Computed values

We ran DD-r2SCANH on tetragonal KAgC$_2$ (P4/mmm, #123) and found that its calculated band gap is 4.51 eV. We ran HSE on tetragonal Ca$_2$IrAgN (P4/mmm, #123) and found that its calculated band gap is 0.00 eV. We ran mBEEF on monoclinic YScO$_4$ (Cm, #8) (under an applied pressure of 3 GPa) and found that its calculated band gap is 4.21 eV. We ran r²SCAN on B1 magnesium telluride (under an applied pressure of 0.5 GPa) and found that its calculated band gap is 0.96 eV. When MgTe (F-43m) at ambient pressure is measured, the band gap is 3.5 eV (quoted in the Experimental column of Table 1).